DFT results

ordered Sn₀.₂₅Si₀.₇₅C (space group P4̄3m), +1% biaxial strain in the (111) plane, other dimensions held by PBE0@PBE -> theoretical smallest direct gap 3.086 eV
SnGeSi10 (space group Cm), +2.25% shear strain between [001] and [010] by DFT-PBEsol (remark: doubtful: the gap is so narrow that the bands may be crossed or inverted) -> theoretical smallest direct gap 0.379 eV
ordered GaSe₀.₇₅S₀.₂₅ (space group P3m1), +2% biaxial strain in the (0001) plane by HSE06@PBE -> theoretical smallest direct gap 1.125 eV
rock-salt sodium fluoride (space group Fm3̄m), +4.5% shear strain between [001] and [110] by PBE0@PBE -> theoretical smallest direct gap 8.899 eV; vs expt.: unstrained NaF (NaCl structure, Fm-3m): band gap 11.6 eV
liberite (lithium beryllium silicate) by HSE06@PBE -> theoretical smallest direct gap 8.209 eV
ordered SrHf₀.₅Zr₀.₅N₂ (space group C2/m) by revPBE -> theoretical smallest direct gap 0.801 eV
SbNbO₄ (space group Cmmm) by HSE06@PBE -> theoretical smallest direct gap 1.516 eV; vs expt.: SbNbO4 (Pna21): band gap 3.12 eV (powder)
wurtzite GaP (space group P63mc), +1.6% biaxial strain in the (10-10) plane, other dimensions held by GLLB-SC -> theoretical smallest direct gap 2.064 eV; vs expt.: GaP (P63mc): band gap 2.19 eV (nanostructure, film, 10 K, photoluminescence excitation)
CdZn2S3 (space group P3m1), -1.6% biaxial strain in the (0001) plane by mBJ -> theoretical smallest direct gap 2.871 eV
HfPtSe₄ (space group C2/m), +1% biaxial strain in the (100) plane by r2SCAN+rVV10 -> theoretical smallest direct gap 0.683 eV
rutile titanium(IV) oxide, +1.2% biaxial strain in the (001) plane by HSE03 -> theoretical smallest direct gap 3.100 eV; vs expt.: unstrained TiO2 (rutile, P42/mnm): smallest direct gap 3.2 eV
willemite-II trisilicon tetranitride, +2.4% biaxial strain in the (111) plane by GFN1-xTB (tight binding) -> theoretical smallest direct gap 4.591 eV; vs expt.: unstrained Si3N4 (c (cubic), Fd-3m): band gap 4.8 eV
tungsten dinitride (space group P6̄m2), +2% uniaxial strain along [1-100], other dimensions held by DFT-HSE06 -> theoretical smallest direct gap 1.948 eV
MoTeSe (space group R3m) by GW (G0W0@PBE) -> theoretical smallest direct gap 1.710 eV
ordered Sn₀.₂Si₀.₈C (space group P3m1), +2.25% shear strain between [1-100] and [11-20] by HSE06@PBE -> theoretical smallest direct gap 3.309 eV
TiSiC₂ (space group R3m) by DFT-PBE -> theoretical smallest direct gap 1.393 eV
ordered Hf₀.₂₅Zr₀.₇₅O₂ (space group P4̄m2), +2.25% biaxial strain in the (100) plane by GW (G0W0@PBEsol) -> theoretical smallest direct gap 5.747 eV
marcasite FeTe2 (space group Pnnm) by MS2 -> theoretical smallest direct gap 0.816 eV
PbCaZr₂O₆ (space group P4/mmm) by DFT-PBEsol -> theoretical smallest direct gap 3.358 eV
ordered Ga₀.₅Al₀.₅P₀.₅As₀.₅ (space group P3m1) by HSE06@PBE -> theoretical smallest direct gap 1.977 eV
ordered Si₀.₅Ge₀.₅ (space group R3̄m), -1.5% biaxial strain in the (11-20) plane, other dimensions held by PBE0@PBE -> theoretical smallest direct gap 2.107 eV
zinc monoxide (space group F4̄3m), at 3 GPa by GW (G0W0@PBE) -> theoretical smallest direct gap 1.723 eV; vs expt.: ZnO (zinc blende, F-43m) at ambient pressure: band gap 3.27 eV
ZnCr2O2Se2 (space group Cm), no spin by PBE0 (remark: doubtful: the step to a band edge, which was taken from another method's bands, may not hold here) -> theoretical smallest direct gap 1.183 eV
ordered K₀.₅Li₀.₅TaO₃ (space group R3) by DFT (LDA) -> theoretical smallest direct gap 2.818 eV
cubic perovskite strontium titanium oxide by DFT-HSE06 -> theoretical smallest direct gap 3.631 eV; vs expt.: smallest direct gap 3.75 eV (perovskite, ellipsometry)
wurtzite boron monophosphide, +2% biaxial strain in the (0001) plane, other dimensions held by HSE06@PBE -> theoretical smallest direct gap 3.474 eV; vs expt.: BP (F-43m): smallest direct gap 4.25 eV (film, photo- and electroreflectance)
Pb2SnTiO6 (space group R3m) by GW (G0W0@PBEsol) -> theoretical smallest direct gap 3.731 eV
Si₃Ge₂C₃ (space group Cmm2), +0.75% biaxial strain in the (001) plane by DFT-PBEsol (remark: doubtful: the gap is so narrow that the bands may be crossed or inverted) -> theoretical smallest direct gap 0.050 eV
wadsleyite (Mg2SiO4) (space group Imma), -1% uniaxial strain along [001] by DFT-PBEsol -> theoretical smallest direct gap 4.625 eV; vs expt.: unstrained Mg2SiO4 (forsterite, Pnma): band gap 8.8 eV
15R-carborundum by DFT-r2SCAN -> theoretical smallest direct gap 3.679 eV; vs expt.: SiC (cubic, F-43m): smallest direct gap 6.0 eV (300 K)
spinel ZnIn2O4 (space group Fd-3m) by optB88-vdW -> theoretical smallest direct gap 1.519 eV
orthorhombic β-lithium metaaluminate by r2SCAN0 -> theoretical smallest direct gap 8.222 eV